| crystal | symmetry | case | functional | remark | result | expt. |
|---|---|---|---|---|---|---|
| HgS6Se2Zn7 | No. 156 | - | PET-OMAD-S (machine-learned potential) | without LO-TO splitting | maximum zone-center phonon frequency (no LO-TO splitting) 335 cm^-1 | - |
| GaSiZr6 | No. 187 | - | vdW-DF-cx | - | mean density of states in a window of roughly ±0.2 eV centred on E_F 0.634 states/eV per atom | - |
| cadmium germanium arsenide | No. 115 | - | HSE06 | - | mean density of states in a window of roughly ±0.2 eV centred on E_F 0.046 states/eV per atom | - |
| C40 tantalum disilicide | - | - | PBEsol | - | volume 14.3 Å^3/atom | volume 14.47 Å³/atom (diffraction) |
| C3TaTi2W3 | No. 156 | - | r2SCAN | - | mean density of states in a window of roughly ±0.2 eV centred on E_F 0.407 states/eV per atom | - |
| potassium iodate | No. 31 | - | HSE06 | - | computed band gap E_g 3.50 eV | KIO3 (P1): optical gap 4.02 eV (single crystal, 298 K, optical absorption edge) |
| Cu2MnSe4Si | No. 121 | - | PBEsol+SOC | - | highest spin moment of any atom 4.224 μB; maximum magnitude of the site-projected orbital moment 0.017 μB | - |
| hafnium titanate | No. 109 | - | HSE06+BSE | - | binding energy of the first direct exciton 0.598 eV; lowest optically allowed excitonic transition energy 3.591 eV; real part of the complex refractive index at 589 nm with excitonic effects 2.386 | HfTiO4 (orthorhombic, Pbcn): refractive index 2.08 (film, at 550 nm, as deposited, XPS Hf:Ti 0.48:0.52) |
| AlB3N4 | No. 215 | -1.5% uniaxial strain along [111] | GFN1-xTB (tight binding) | - | computed band gap E_g 5.28 eV | - |
| Sb2Se2Te | No. 166 | -2% uniaxial strain along [0001] | HSE06+D3(BJ) | - | computed band gap E_g 0.45 eV | - |
| hexagonal zinc metatitanate | - | - | PBEsol+U | - | computed direct band gap 3.606 eV | band gap 3.06 eV |
| AlAsNSc | No. 160 | on the lattice of GaAlNAs | PET-OMat-S (machine-learned potential) | - | lowest optical phonon frequency at Γ (imaginary shown as negative) -33.02 cm^-1 | - |
| BaO3Pd | No. 186 | - | QSGW | - | computed band gap E_g 4.06 eV | - |
| Al3Ga2In2Sb7 | No. 160 | - | r2SCAN+rVV10 | doubtful: it includes the strain energy of another functional's geometry | formation enthalpy -0.20 eV per atom | - |
| lithium gallium selenide | No. 115 | - | r2SCAN | - | conduction-band effective mass 0.19 m₀ | - |
| CsLuSeTe | No. 160 | - | PBEsol | - | incompressibility 34 GPa | - |
| FINa | No. 139 | - | PBEsol | - | volume 23.6 Å^3/atom | - |
| L21 AlCu2Ti | - | -3% uniaxial strain along [110] | LDA | - | volume 12.7 Å^3/atom | unstrained AlCu2Ti (Fm-3m): volume 13.66 Å³/atom (diffraction) |
| SnZn3Se4 | R3m | - | optB88-vdW | - | directionally averaged hole effective mass (harmonic mean) 0.425 m₀ | - |
| IrPtRhTi | No. 47 | - | rev-vdW-DF2 | doubtful: it includes the strain energy of another functional's geometry | E_mix (ref. TiIrPt2 and TiIrRh2, both P4/mmm) -43.84 meV per atom | - |
| Ti3Si4C7 | R3m | - | PBEsol | - | formation enthalpy -0.14 eV per atom | - |
| BeMgP4SiSn | No. 82 | - | PBEsol | - | lowest optical phonon frequency at Γ (imaginary shown as negative) 112.0 cm^-1; average electronic part of the relative permittivity 10.10; long-wavelength refractive index n_∞ averaged over polarisation directions 3.178 | - |
| HfRh2Zn | No. 139 | on the lattice of TaRh2Zn | PBEsol | - | computed band gap E_g 0.00 eV | - |
| HgZn3Se4 | P3m1 | - | TASK | - | conduction-band effective mass 0.14 m₀ | - |
| MgO4Ru | No. 13 | - | PBEsol+DMFT | - | maximum long-time d-shell magnetic moment in the paramagnetic phase 0.685 μB; largest instantaneous d-shell moment m_inst 1.819 μB; quasiparticle mass enhancement 1.542 | - |
| CuRh2Si | No. 123 | - | r2SCAN | - | 300 K lattice-scattering resistivity in the basal plane 7.014 μΩ·cm; 300 K lattice-scattering resistivity along c 9.784 μΩ·cm; λ_e-ph 0.177; electronic mean free path at T = 300 K 18.58 nm | - |
| CaCuGa2Ni | No. 119 | - | HSEsol | without LO-TO splitting | maximum zone-center phonon frequency (no LO-TO splitting) 246 cm^-1 | - |
| B4NbTi3 | No. 8 | - | PBEsol | - | mean density of states in a window of roughly ±0.4 eV centred on E_F 0.486 states/eV per atom; arithmetic mean of the Voigt and Reuss shear moduli 201.5 GPa; polycrystalline Young's modulus (Hill) 469.2 GPa; highest Γ-point phonon frequency of the simulation cell 739.1 cm^-1; E_mix (ref. NbB and TiB, both Cmcm) -5.827 meV per atom; Poisson's ratio from the Hill-averaged bulk and shear moduli 0.164 | - |
| HfNi2Si2 | I4/mmm | +2% uniaxial strain along [001] | HSE06 | - | volume 13.4 Å^3/atom | - |
| HfSe2Te2Zr | No. 12 | -2.4% biaxial strain in the (100) plane, other dimensions held | r2SCAN+D3(BJ) | without LO-TO splitting | maximum zone-center phonon frequency (no LO-TO splitting) 241 cm^-1 | - |
| Cs3NbO4 | Imm2 | - | PBEsol | - | volume 25.5 Å^3/atom | - |
| Ba2LaRuO6 | R-3 | -0.75% biaxial strain in the (0001) plane | PBEsol | not the ground state | volume 15.2 Å^3/atom | unstrained Ba2LaRuO6 (P-1): volume 15.59 Å³/atom (diffraction) |